compound  space group  case  functional  remark  result  observed
RuSi2  Fm-3m, #225  -  DFT (r2SCAN)  -  density of states within about 0.2 eV of the Fermi level 0.712 states/eV per atom; mean Fermi velocity 5.982 10⁵ m/s  -
HfTiSi2  P21/m, #11  -1.6% uniaxial strain along [001]  DFT (PBEsol)  -  density of states within about 0.2 eV of the Fermi level 0.265 states/eV per atom; energy relative to the unstrained cell 2.266 meV/atom; uniaxial stress, positive in tension -2.919 GPa  -
CuAuO2  R-3m  -  DFT (PBE)  -  density of states within about 0.2 eV of the Fermi level 0.502 states/eV per atom; mean Fermi velocity 3.227 10⁵ m/s  -
IrPtCuAl3  P4mm, #99  -  DFT (PBEsol)  -  density of states within about 0.2 eV of the Fermi level 0.317 states/eV per atom  -
GeSb2SeTe3  R3m, #160  -2.4% uniaxial strain along [0001]  DFT (PBEsol)  doubtful  density of states within about 0.2 eV of the Fermi level 0.325 states/eV per atom  -
Ag5CuGaSn  Pmm2, #25  -  DFT (PBE)  -  density of states within about 0.2 eV of the Fermi level 0.272 states/eV per atom  -
hcp cadmium metal  P63/mmc, #194  +0.75% uniaxial strain along [11-20]  DFT (PBEsol)  -  density of states within about 0.2 eV of the Fermi level 0.285 states/eV per atom; mean Fermi velocity 11.98 10⁵ m/s; energy relative to the unstrained cell 0.155 meV/atom; uniaxial stress, positive in tension 0.484 GPa  -
alpha-manganese(II) telluride  P63/mmc, #194  +2.4% biaxial strain in the (0001) plane, other dimensions held  DFT (LDA)  -  density of states within about 0.2 eV of the Fermi level 0.725 states/eV per atom; mean Fermi velocity 2.561 10⁵ m/s; largest spin moment on one atom 2.903 μB; energy relative to the unstrained cell 5.747 meV/atom; mean in-plane stress, positive in tension 2.346 GPa  unstrained MnTe (NiAs type, P63/mmc): ordered moment 5 μB (for Mn)
ZrPdCo2Si4  Pm, #6  at 8 GPa  DFT (r2SCAN)  -  density of states within about 0.2 eV of the Fermi level 0.377 states/eV per atom  -
copper(II) oxide (CuO)  P42/mmc, #131  -4.5% biaxial strain in the (001) plane, other dimensions held  DFT (PBEsol)  -  density of states within about 0.2 eV of the Fermi level 0.558 states/eV per atom; mean Fermi velocity 3.011 10⁵ m/s  -
WC-type niobium mononitride  -  -  DFT (PBEsol)  -  density of states within about 0.2 eV of the Fermi level 0.117 states/eV per atom  -
TaNbW2  P2/m  -3% uniaxial strain along [100]  vdW-DF-cx  -  density of states within about 0.2 eV of the Fermi level 0.637 states/eV per atom  -
TaWCO  P3m1, #156  -  DFT (PBE)  -  density of states within about 0.2 eV of the Fermi level 0.808 states/eV per atom; mean Fermi velocity 1.978 10⁵ m/s  -
tetrataenite (NiFe)  -  +1.6% uniaxial strain along [001]  r2SCAN+rVV10  -  density of states within about 0.2 eV of the Fermi level 0.576 states/eV per atom; mean Fermi velocity 5.439 10⁵ m/s; spin polarisation near the Fermi level -55.68 %; largest spin moment on one atom 2.903 μB; energy relative to the unstrained cell 1.469 meV/atom; uniaxial stress, positive in tension 3.279 GPa  unstrained NiFe (alloy, Fm-3m): ordered moment 2.6 μB (for Fe, neutron diffuse scattering)
BiRuO3  R3c, #161  +3% biaxial strain in the (0001) plane, other dimensions held  WC  -  density of states within about 0.2 eV of the Fermi level 0.678 states/eV per atom  -
CsCl-type PdAl  -  -  DFT (r2SCAN)  -  density of states within about 0.2 eV of the Fermi level 0.299 states/eV per atom; mean Fermi velocity 10.42 10⁵ m/s; melting point 1776 K  melting point 1918 K